First-principles data

crystal, symmetry, functional, result, observed
sodium gallium indium iodide (NaGaIn2I6), "R-3, #148", GGA-PBEsol, lowest optical phonon frequency at Γ (imaginary shown as negative) 38.92 cm-1, -
cadmium gallate spinel, -, HSE, computed band gap 3.40 eV, "band gap = 3.5 eV (powder, diffuse reflectance)"